* NiO (nickel oxide) [P3̄m1], transition: Néel: r2SCAN linear response Weiss temperature from linear-response exchange parameters -472 K, magnon bandwidth from linear-response theory 179 meV, spin-wave velocity vsw from linear-response theory 56.1 km s⁻¹; vs experiment: NiO (Fm-3m): highest magnon energy 117 meV (roughly, at 78 K, by inelastic neutron scattering, on a crystal with four domains); NiO (NaCl type, Fm-3m): Curie-Weiss temperature -1300 K
* AgFeSe2 [Pna21], transition: Néel: PBE+U linear response Weiss temperature from linear-response exchange parameters -865 K, magnon bandwidth from linear-response theory 126 meV, spin-wave velocity vsw from linear-response theory 50.5 km s⁻¹
* Fe₇P [Im3̄m], transition: Curie: PBE linear response Weiss temperature from linear-response exchange parameters 985 K
* LiRuO2F2 [I41md], transition: Néel: r2SCAN linear response Weiss temperature from linear-response exchange parameters -931 K, magnon bandwidth from linear-response theory 315 meV, spin-wave velocity vsw from linear-response theory 103.1 km s⁻¹
* Ag₂ReCl₆ (silver hexachlororhenate) [R3̄], transition: Néel: PBE linear response Weiss temperature from linear-response exchange parameters -202 K
* Mn₃Fe₃O₈ [R3̄m], transition: Curie: r2SCAN linear response Weiss temperature from linear-response exchange parameters -1280 K, magnon bandwidth from linear-response theory 202 meV, Dsw (linear response) 763 meV Å²
* FeCo₃NiAl₃ [R3̄m], transition: Curie: PBE linear response Weiss temperature from linear-response exchange parameters 546 K, magnon bandwidth from linear-response theory 628 meV
* LiCoPdF₆ [R3], transition: Curie: r2SCAN linear response Weiss temperature from linear-response exchange parameters -353 K, magnon bandwidth from linear-response theory 203 meV, Dsw (linear response) 868 meV Å²